DFT results

KP(100) in P212121, film thickness 12.0 Å by HSE06 (remark: doubtful: the gap is so narrow that the bands may be crossed or inverted) => calculated Eg^dir 0.125 eV
LiLa2O3H(010) in Immm, film thickness 7.5 Å by N12-SX => calculated Eg^dir 3.790 eV
ordered Zr0.5Ti0.5O2(001) in P21, film thickness 15.3 Å by WC => calculated Eg^dir 2.526 eV; vs observed: bulk Zr0.5Ti0.5O2 (alloy, Pbcn): band gap = 3.65 eV (diffuse reflectance at room temperature)
ScBi2SbTe6 in Pm, two-dimensional (2D) nanosheet, layer count 1 by LDA => calculated Eg^dir 1.135 eV